compound  symmetry  theory  average volume per atom [Å³/atom]  experiment
half-Heusler LaPdBi  -  r2SCAN+rVV10  27.2  -
rhombohedral CsCuF6  R-3m  DFT-HSE06  18.8  -
trigonal Ge3As4Te2  P-3m1  r2SCAN+rVV10  25.6  -
tetragonal AgErS2  I41md  DFT-r2SCAN  21.5  -
rhombohedral Na7Zn2Te  R3m  DFT-PBE  30.4  -
HgF2  Fm-3m  DFT-r2SCAN  14.2  volume 14.17 Å³/atom (diffraction)
monoclinic NbReO4Cl4  C2  r2SCAN+rVV10  20.9  -
trigonal Th2N2S  P-3m1  r2SCAN+rVV10  19.2  -
BaRh2Ga2  I4/mmm  DFT-r2SCAN  20.8  -
orthorhombic CsNaSnO3  Cmcm  r2SCAN+rVV10  16.9  -
tetragonal LaCu4Zn2  I4/mmm  DFT-r2SCAN  15.3  -
monoclinic KMgZr2F11  Cm  DFT-r2SCAN  14.4  -